Computed values

crystal & space group & system & experiment & method & remark & result \\
\hline
Au4 W1 & I4/m & - & - & PET-OMat-S (machine-learned potential) & - & incompressibility 162 GPa \\
In1 Nb1 O4 & P2/c & -1.6% uniaxial deformation along [100] & - & r2SCAN meta-GGA & doubtful & electron effective mass 1.20 m0 \\
Cr1 H6 La1 & R3̄m & - & - & DFT (PBEsol) & not the ground state & ΔHf -0.22 eV atom⁻¹ \\
Ni1 Pd12 Sn3 & P4/mmm & - & - & MACE-MPA-0 (machine-learned potential) & - & ΔHf -0.37 eV atom⁻¹ \\
ordered InAs₀.₅Sb₀.₅ & Cm & - & InAs0.5Sb0.5 (alloy, zinc blende, F-43m): band gap 0.11 eV (film, 5 K, magneto-infrared transmission) & AM05 & - & calculated E_gap 0.00 eV \\
Na2 S3 Sb2 Se1 & C2/m & - & - & GW (G0W0@r²SCAN) & - & calculated E_gap 1.64 eV \\
Cu1 Pt5 & P6̄m2 & - & - & EAM (force field) & - & Voigt–Reuss–Hill shear modulus 55.24 GPa; Young's modulus E in the Hill approximation 153.4 GPa; second-order elastic constant C11 359.9 GPa; second-order elastic constant C12 231.1 GPa; second-order elastic constant C13 167.3 GPa; second-order elastic constant C33 264.1 GPa \\
CrOCl & - & sheet, +0.5% uniaxial strain in its plane, at right angles to a shortest lattice vector & - & DFT (PBEsol) & - & electron affinity χ 4.93 eV \\